Calculated properties

PBEsol+U gives MnGeF₄ [C2/c] a largest spin moment on one atom of 4.688 μB.

r2SCAN meta-GGA predicts that PdNi₂InSb [P3m1] (biaxial ε∥ = +3%, (0001) plane) has a density of states within about 0.2 eV of the Fermi level of 0.527 states/eV per atom, an energy relative to the unstrained cell of 24.88 meV/atom and a mean in-plane stress, positive in tension of 7.716 GPa.

optB88-vdW predicts that Ba2CuP2 [Cmc21] (+1.5% shear strain between [100] and [001]) has a calculated band gap of 0.00 eV.

r2SCAN meta-GGA predicts that Mn₅CoNi [R3m] (biaxial ε∥ = +1%, (0001) plane) has a volume of 10.5 Å³/atom.

r2SCAN+rVV10 gives GeIn₄STe₆ [P3̄m1] (biaxial ε∥ = -2%, (0001) plane) a lattice constant a of 4.102 Å, a lattice constant c of 23.76 Å, a density of 6.376 g/cm³, a mean distance to the nearest neighbour of 2.863 Å, a shortest distance from Ge to its first shell of neighbours of 2.924 Å and a longest distance from Ge to its first shell of neighbours of 2.924 Å.

WC gives MoB4 [Immm] a density of states within about 0.2 eV of the Fermi level of 0.083 states/eV per atom.

DFT (PBEsol) predicts that Ir4PtNi [Pm] has a density of states within about 0.4 eV of the Fermi level of 1.481 states/eV per atom, a spin polarisation near the Fermi level of -1.59 % and a largest spin moment on one atom of 0.182 μB.

HSE06 hybrid DFT predicts that ordered HgSn₀.₅Si₀.₅As₂ [I4̄2m] (remark: doubtful: it includes the strain energy of another functional's geometry) has an energy of formation of -0.03 eV/atom.

DFT-LDA predicts that CsKZn2As2 [P-3m1] has a calculated smallest direct gap of 0.244 eV.

r2SCAN meta-GGA gives BaCaSbBr [R3̄m] an elastic constant C33 of 39.03 GPa, an elastic constant C44 of 19.66 GPa, a Poisson's ratio (Hill average) of 0.298, a longitudinal speed of sound in a polycrystal of 3.461 km/s, a transverse speed of sound in a polycrystal of 1.857 km/s and an elastic Debye temperature of 182.4 K.

DFT (PBEsol) predicts that V₃GaC [Cmcm] (under 6 GPa) has a refractive index at 589 nm of 3.320 and a refractive index at 193 nm of 1.877.

DFT (PBEsol) predicts that CuMnO2 [P-1] (+2% biaxial strain in the (001) plane) has a largest spin moment on one atom of 3.510 μB, an energy relative to the unstrained cell of 4.466 meV/atom and a mean in-plane stress, positive in tension of 3.386 GPa. When unstrained CuMnO2 (triclinic low-temperature crednerite (C-1 setting), P-1) is measured, the ordered moment is 3.03 μB (for Mn, 4 K, neutron powder diffraction).

revTPSS predicts that TiNbSi₂As₂ [P4mm] (remark: doubtful: it includes the strain energy of another functional's geometry) has an energy of formation of -0.74 eV/atom.

DFT (PBEsol) gives NiCo₂HfO₆ [R3] (+2.4% biaxial strain in (0001), no Poisson relaxation) (remark: doubtful) a hole mass (harmonic mean over directions) of 4.812 m_e, a largest spin moment on one atom of 1.466 μB and an energy relative to the unstrained cell of 17.52 meV/atom.

r2SCAN meta-GGA gives CsNaTlPO₄ [I4̄] a volume of 17.6 Å³/atom.

r2SCAN meta-GGA predicts that Zr₂Te [Cmcm] (biaxial ε∥ = +3%, (010) plane) has a longest distance from Zr to its first shell of neighbours of 3.264 Å and a strain normal to the (010) plane of -2.192 %.